DFT results

crystal; space group; case; theory; remark; E_f [eV/atom]; experimental value
CaCu5-type SrPt5; -; -; GGA-PBEsol; -; -0.5; -
cubic Laves phase MgZn2; -; started as Fd-3m; r²SCAN; -; -0.2; MgZn2 (P63/mmc): formation enthalpy -41.4 kJ/mol (298 K, acid solution calorimetry)
Cs3Cl2Br; Immm; -; SCAN; doubtful: it includes the strain energy of another functional's geometry; -2.2; -
MnMoAs2Cl2; Cm; -; rev-vdW-DF2; -; -0.4; -
SrCaNCl; R3m; -; r²SCAN; doubtful: it includes the strain energy of another functional's geometry; -1.7; -
W3MoSe5Te3; P3m1; -; rev-vdW-DF2; -; -0.4; -
Pt5CoSi2Ge; Pm; -; GGA-PBE; doubtful: it includes the strain energy of another functional's geometry; -0.5; -
Hg8SSe4Te3; P3m1; -; GGA-PBE; -; -0.2; -
Na3BrI2; P4/mmm; -; GGA-PBEsol; -; -1.4; -
Sn3Si5Ge8; Cm; Cm order with 46% unlike pairs; revTPSS; doubtful: it includes the strain energy of another functional's geometry; 0.1; -
SiZr3O8; Pmm2; -; SevenNet-l3i5 (machine-learned potential); -; -3.0; -
La3Co13B2 (lanthanum cobalt boride); P6/mmm; -; GGA-PBE; -; -0.1; -
Cd3HgS4 (cadmium mercury sulfide); P3m1; -; r²SCAN; -; -0.6; -
Mg3Cd3Zn2O8; Pmm2; -; r²SCAN; -; -1.9; -
GeSiO4; Cmmm; -; WC; doubtful: it includes the strain energy of another functional's geometry; -2.2; -
Pt3S2Se4; C2/m; C2/m order with 39% unlike pairs; optB88-vdW; doubtful: it includes the strain energy of another functional's geometry; -0.4; -
LiNiZn2 intermetallic; Fm-3m; -; PW91; -; -0.3; -
Al4PAs2Sb; I-42m; -; PET-OMAD-S (machine-learned potential); -; -0.4; -
Mg5HgS6 (magnesium mercury sulfide); P3m1; -; WC; doubtful: it includes the strain energy of another functional's geometry; -1.2; -
TaMo3 intermetallic; Pm-3n; -; revPBE; -; 0.1; -
Pb2Si3C3Sn2; R3m; -; DFT-LDA; -; 0.3; -
CdZnC2S6; R-3; -; PET-OMat-S (machine-learned potential); -; 0.0; -
GeSi2O6; C2; -; PBE+D3(BJ); doubtful: it includes the strain energy of another functional's geometry; -2.4; -
K2WCuF6; Fm-3m; -; GGA-PBE; doubtful; -2.1; -